Simulation summary

formula; symmetry; system; method; remark; theoretical Eg [eV]; experimental value
Si6Ge5Sn; Cm; -; HSE06; -; 0.91; -
ordered Cd0.25Zn0.75O; Cm; under biaxial strain of -1% in the (100) plane; PBE+D3; -; 0.34; Cd0.25Zn0.75O (alloy, P63mc): band gap 2.46 eV (film, near-band-edge luminescence)
yttrium orthoaluminate; R32; -; HSE06@PBE; -; 6.04; -
MnP-type NiSi; Pnma; +2% biaxial strain in the (001) plane; rev-vdW-DF2; -; 0.00; unstrained NiSi (Pnma): band gap 0 eV (a metal, no gap)
Al2PAs; R3m; +2.4% biaxial strain in the (0001) plane; WC; -; 1.24; -
Cu2InAlO4; P-3m1; +2% biaxial strain in the (10-10) plane, other dimensions held; HSEsol; doubtful: the step to a band edge, which was taken from another method's bands, may not hold here; 1.87; -
CdHgZn2S4; P3m1; -; HSE06; -; 1.69; -
K2LiVS4; Fddd; -; r2SCAN; -; 1.82; -
tetragonal CaTiO3; I4/mcm; -3% uniaxial strain along [110]; PBEsol; -; 2.24; unstrained CaTiO3 (Pnma): band gap 3.62 eV
aluminium chloride; -; isolated sheet, ε_biax = +1% in plane; HSE06@PBE; -; 6.90; -
15R-silicon carbide; -; -; PBEsol; -; 1.84; band gap 3.0 eV (15R, indirect)
Mg2AsF; R3m; -; HSE06; -; 1.77; -
SnSiO4; C2; -; GW (G₀W₀@PBE); -; 4.80; -
Hf3GeO8; Pmmm; -; PBEsol; -; 1.60; -
sodium chloride; -; -; HSE06@PBE; -; 6.51; band gap 8.6 eV (NaCl structure)
hexagonal GaInO3; -; -; HSE06; -; 3.22; GaInO3 (β-Ga2O3 type, C2/m): band gap 3.3 eV (approximate)
SnIn; C2/m; -; WC; -; 0.00; SnIn (phase not stated): band gap 0 eV (a metal, no gap)
ScGe2SbTe5; P3m1; under biaxial strain of -1% in the (0001) plane; rev-vdW-DF2; -; 0.39; -
shandite-type Ni3Tl2S2; -; -; WC; -; 0.00; -
Na2HCl; R-3m; under biaxial strain of -1% in the (10-10) plane; HSE06@PBE; -; 4.95; -
MgZnO2; P3m1; -1% uniaxial strain along [0001]; mBJ; -; 3.37; MgZnO2 (alloy, P63mc): band gap 4.5 eV (film)
Ge4WSnO8; P2/m; -; PBE; -; 0.00; -
ordered ZnS0.875Se0.125; P3m1; -; PBE0@PBE; -; 3.66; -
AlBN2; P-6m2; under 0.5 GPa pressure; HSE06; -; 3.57; -